First-principles data

AuAgF6 in No. 149 was studied in DFT-PBEsol, where its mean atomic volume equals 14.6 A^3/atom.

Within DFT-PBEsol, LaTi2PdRh in I4mm is found to have a mean atomic volume of 19.7 A^3/atom.

Within r2SCAN+D3(BJ), TaSe2 in No. 166 is found to have a mean atomic volume of 22.5 A^3/atom. When TaSe2 (P63/mmc) is measured, the volume is 21.75 Å³/atom (diffraction).

MnSnTaS6 in No. 156 was studied in optPBE-vdW, where its mean atomic volume equals 21.1 A^3/atom.

Within DFT-r2SCAN, CoPdNi2 in R3m is found to have a mean atomic volume of 11.9 A^3/atom.

Ag2InGaSeTe3 in No. 1 was studied in DFT-HSE06, where its mean atomic volume equals 31.0 A^3/atom.

TiTa2Cr in P4/mmm was studied in DFT (LDA), where its mean atomic volume equals 15.2 A^3/atom.

CdHg2Mn2O5 in No. 160 was studied in CHGNet 0.3.0 (machine-learned potential), where its mean atomic volume equals 16.4 A^3/atom.

Within DFT-HSE06, BaCaGeBi in No. 47 is found to have a mean atomic volume of 31.6 A^3/atom.

Within DFT-HSE06, Al3GaP2As2 in No. 38 is found to have a mean atomic volume of 21.7 A^3/atom.

NbTa4Mo in No. 156 was studied in DFT-PBEsol, where its mean atomic volume equals 17.2 A^3/atom.

SrIrSi in No. 129 was studied in DFT-r2SCAN, where its mean atomic volume equals 24.6 A^3/atom.